vdW-DF-C09 gives H<sub>6</sub>Na<sub>2</sub>O<sub>10</sub>SSe (P1, #1) (remark: doubtful) a hole effective mass (harmonic mean over directions) of 7.752 m_e.
GFN1-xTB (tight binding) gives O<sub>2</sub>Ti (Fd-3m, #227) ((001) plane strained biaxially by -2.4%) (remark: doubtful) a hole effective mass (harmonic mean over directions) of 2.213 m_e. Experiment gives unstrained O2Ti (anatase, I41/amd) a hole mass of 0.8 m_e (298 K).
GLLB-SC predicts that W2SSeTe2 (P3m1) (-1.5% (0001) biaxial strain) has a hole effective mass (harmonic mean over directions) of 1.017 m_e.
AM05 predicts that GeTi2O6 (C2) (remark: doubtful) has a hole effective mass (harmonic mean over directions) of 2.789 m_e.
GGA-PBE predicts that SnPbZr2O6 (Pmm2) has a hole effective mass (harmonic mean over directions) of 0.584 m_e.
GGA-PBEsol predicts that layered LCO (R-3m) (-1.5% (11-20) biaxial strain, out-of-plane dimension fixed) (remark: doubtful) has a hole effective mass (harmonic mean over directions) of 3.339 m_e.
GGA-PBE gives Li<sub>3</sub>O<sub>4</sub>Sb (P-43m, #215) (remark: doubtful) a hole effective mass (harmonic mean over directions) of 5.299 m_e.
GGA-PBEsol gives cubic diamond (C) ((001) plane strained biaxially by -3%) a hole effective mass (harmonic mean over directions) of 0.324 m_e, a strain energy per atom of 39.72 meV/atom and a mean in-plane stress (negative in compression) of -39.31 GPa. When C (diamond, Fd-3m) is measured, the hole mass is 1.1 m_e (single crystal, effective mass from Hall data, natural p-type, Hall measurements).
DFT-LDA gives Li<sub>2</sub>O<sub>6</sub>SbTa (R3, #146) a hole effective mass (harmonic mean over directions) of 1.892 m_e, a shear modulus (VRH average) of 107.9 GPa, a Hill-averaged Young's modulus of 261.1 GPa, a single-crystal elastic constant C11 of 271.4 GPa and a single-crystal elastic constant C12 of 54.22 GPa.
vdW-DF-cx gives HgS<sub>6</sub>Zn<sub>5</sub> (P3m1, #156) a hole effective mass (harmonic mean over directions) of 0.505 m_e.
GGA-PBEsol gives La<sub>2</sub>Na<sub>2</sub>O<sub>10</sub>Si<sub>3</sub> (I4/mmm, #139) ((001) plane strained biaxially by -2.4%) a hole effective mass (harmonic mean over directions) of 1.240 m_e, a strain energy per atom of 14.78 meV/atom and a mean in-plane stress (negative in compression) of -9.713 GPa.
r²SCAN predicts that O<sub>3</sub>SbSc (P4mm, #99) has a hole effective mass (harmonic mean over directions) of 0.572 m_e.
optB86b-vdW predicts that Al<sub>2</sub>LaO<sub>6</sub>Y (I-42m, #121) (remark: doubtful) has a hole effective mass (harmonic mean over directions) of 1.101 m_e.
GGA-PBEsol gives CdO<sub>8</sub>W<sub>2</sub>Zn (P2, #3) ((010) plane strained biaxially by -3%) a hole effective mass (harmonic mean over directions) of 0.954 m_e, a strain energy per atom of 15.70 meV/atom and a mean in-plane stress (negative in compression) of -7.014 GPa.
LAK predicts that Pb<sub>5</sub>SeTe<sub>4</sub> (R-3m, #166) (-4.5% [11-20] uniaxial strain, lateral dimensions fixed) (remark: doubtful) has a hole effective mass (harmonic mean over directions) of 0.097 m_e.
GGA-PBE predicts that O<sub>2</sub>Sn (P3<sub>1</sub>21, #152) (remark: doubtful) has a hole effective mass (harmonic mean over directions) of 7.491 m_e.
GGA-PBE gives AlNbO<sub>4</sub> (P2/c, #13) (remark: doubtful) a hole effective mass (harmonic mean over directions) of 2.264 m_e.
GGA-PBE predicts that SnSiSe4 (C2) (-3% biaxial strain in the (010) plane) (remark: doubtful) has a hole effective mass (harmonic mean over directions) of 0.993 m_e.
GGA-PBE predicts that O<sub>6</sub>Sr<sub>2</sub>TiZr (P4/mbm, #127) (remark: doubtful) has a hole effective mass (harmonic mean over directions) of 1.799 m_e.
GGA-PBEsol predicts that Cr<sub>2</sub>MnO<sub>4</sub> (F-43m, #216) (cell parameters taken from MnAl<sub>2</sub>O<sub>4</sub>) (remark: doubtful) has a hole effective mass (harmonic mean over directions) of 2.719 m_e.
optB88-vdW predicts that Na3Cl2I (P-6m2) has a hole effective mass (harmonic mean over directions) of 0.695 m_e.
rev-vdW-DF2 gives orthorhombic SiS2 (Ibam) a hole effective mass (harmonic mean over directions) of 1.538 m_e.
GGA-PBEsol gives Mg3Zn5S4Se4 (Pm) (+1.5% uniaxial strain along [010], other dimensions held) a hole effective mass (harmonic mean over directions) of 0.385 m_e, a strain energy per atom of 1.296 meV/atom and a stress along the uniaxial loading direction (positive for tension) of 1.408 GPa.
GGA-PBE gives CuAlO2 (R3m) (at 4.5 GPa) (remark: doubtful) a hole effective mass (harmonic mean over directions) of 2.125 m_e. In the lab, CuAlO2 (delafossite 3R, R-3m) at ambient pressure shows a hole mass of 0.9 m_e (single crystal, in the basal plane, 300 K, ARPES).